{"formula": "TeO2", "sg": "C2, monoclinic", "case": "pressurized to 4.5 GPa", "xc": "PET-OMat-S (machine-learned potential)", "atomic volume [Å3/atom]": 14, "experiment": "TeO2 (P41212) at ambient pressure: volume = 14.66 Å³/atom (diffraction)"}
{"formula": "Ba2SrPbTeS3", "sg": "Pm, monoclinic", "xc": "GGA-PBEsol", "mean electronic dielectric constant ε∞": 6.771, "n_avg (long-wavelength limit, mean over directions)": 2.602}